{"compound": "Hg2CdZnS4", "space_group": "I-42m", "method": "HSE06", "Nv*K* for holes (HSE06)": 2.4, "HSE06 hole effective mass along the lightest direction [mₑ]": 0.73, "maximum effective mass of holes over all directions with the HSE06 hybrid functional [mₑ]": 0.83, "minimum vertical separation between the two highest valence bands near the VBM (HSE06) [eV]": 0.00, "assured p-type complexity factor at the HSE06 level": 2.4, "assured m*_DOS,h (HSE06) [mₑ]": 1.36}
{"compound": "Ni13Ir3", "space_group": "Amm2, orthorhombic", "method": "r²SCAN", "average volume per atom [Å³/atom]": 11}
{"compound": "BaGa3Sn", "space_group": "I4mm, tetragonal", "system": "(100) facet", "method": "r²SCAN", "E_surf [J m-2]": 0.6}
{"compound": "TiAg20Au15", "space_group": "Pmm2", "system": "dilute Ti solute", "method": "PBEsol", "remark": "with the Ti on Ag", "dissolution energy of the dopant [eV]": -0.41, "dissolution energy per dopant atom at saturation [eV]": 0.86, "volume change per dopant atom [Å3]": -0.6, "solute-vacancy binding energy [eV]": 0.03}
{"compound": "CaSi(BO3)2", "space_group": "R-3, rhombohedral", "system": "(10-14) facet", "method": "r²SCAN", "E_surf [J m-2]": 0.8}
{"compound": "Zr3AlC", "space_group": "Cmcm", "method": "r²SCAN", "rigidity modulus [GPa]": 94, "Young's modulus [GPa]": 229}
{"compound": "V5Se8", "space_group": "C2/m, monoclinic", "method": "r²SCAN", "average volume per atom [Å³/atom]": 20}
{"compound": "ordered In0.5Al0.5Sb", "space_group": "P-4m2, tetragonal", "method": "DD-r2SCANH with spin-orbit coupling", "calculated band-gap energy [eV]": 1.1}
{"compound": "Ag3SnTe3", "space_group": "R-3, rhombohedral", "method": "r²SCAN", "rigidity modulus [GPa]": 16, "Young's modulus [GPa]": 41}
{"compound": "GdGaO3", "space_group": "Pnma, orthorhombic", "system": "copper at an interstitial site (Cu(i))", "method": "r²SCAN", "excess volume of the cell with one added Cu atom over the pristine cell [Å3]": 24.4, "change in the cell's net magnetic moment due to a single copper interstitial [μB]": 1}
{"compound": "LiGaSe2", "space_group": "Pna21, orthorhombic", "method": "r2SCAN+rVV10", "net magnetization [μB/atom]": 0.0}
{"compound": "ErNb2Fe9", "space_group": "R-3m, rhombohedral", "system": "(02-21) facet", "method": "r²SCAN", "E_surf [J m-2]": 2.3}
{"compound": "Tl2HgSiSe4", "space_group": "I-42m, tetragonal", "system": "pH: 7", "method": "a Pourbaix diagram (r2SCAN+rVV10, with tabulated energies of ions and oxides)", "Pourbaix decomposition energy at pH 7 and 1.23 V [eV atom⁻¹]": 2.87, "fraction of non-O, non-H atoms dissolved or released as gas at pH 7 and 1.23 V [%]": 75, "V(O-containing solid products)/V(parent) at pH 7, E = 1.23 V": 0.3}
{"compound": "Ba15PbO4F24", "space_group": "Cm", "system": "(10-1) surface", "method": "r²SCAN", "E_surf [J m-2]": 0.4}
{"compound": "Sm16MoZn7Sb32", "space_group": "I-42m", "method": "r2SCAN+rVV10", "crystal density [g/cm^3]": 7.57, "decomposition energy (negative if stable) [meV per atom]": 32, "total DOS at the Fermi energy [per eV per atom]": 0.24}
{"compound": "MnBr2", "space_group": "P-3m1, trigonal", "method": "r2SCAN+rVV10", "net magnetization [μB/atom]": 0.0}
{"compound": "Sr6BiAl(BO3)6", "space_group": "R-3, rhombohedral", "method": "r²SCAN", "net magnetization [μB/atom]": 0.0}
{"compound": "cinnabar (HgS)", "space_group": "P3221, trigonal", "method": "r2SCAN+rVV10", "crystal density [g/cm^3]": 8.11, "decomposition energy (negative if stable) [meV per atom]": -158, "cohesive energy (E_coh) [eV atom⁻¹]": 2.15, "lab value": "density = 8.05 g/cm³ (cinnabar, single crystal); HgS (phase not stated): cohesive energy = 391 kJ/mol (heats of formation)"}
{"compound": "NbRuB", "space_group": "Pmma, orthorhombic", "method": "r2SCAN+rVV10", "crystal density [g/cm^3]": 9.38, "decomposition energy (negative if stable) [meV per atom]": 9, "cohesive energy (E_coh) [eV atom⁻¹]": 7.22, "total DOS at the Fermi energy [per eV per atom]": 0.52}
{"compound": "Bi2MgO6", "space_group": "P42/mnm, tetragonal", "system": "(213) facet", "method": "r²SCAN", "E_vac − E_VBM [eV]": 6.3}
{"compound": "HfZr2O", "space_group": "C2/c, monoclinic", "system": "(33-1) facet", "method": "LDA", "E_surf [J m-2]": 2.2}
{"compound": "Sc4SbS3", "space_group": "P63/mmc", "system": "(10-11) surface", "method": "r²SCAN", "E_surf [J m-2]": 0.9}
{"compound": "RhNb31N32", "space_group": "Pm-3m, cubic", "method": "r²SCAN", "net magnetization [μB/atom]": 0.0}
{"compound": "ZnPd3P16F48", "space_group": "F-43m, cubic", "method": "r2SCAN+rVV10", "average volume per atom [Å³/atom]": 16}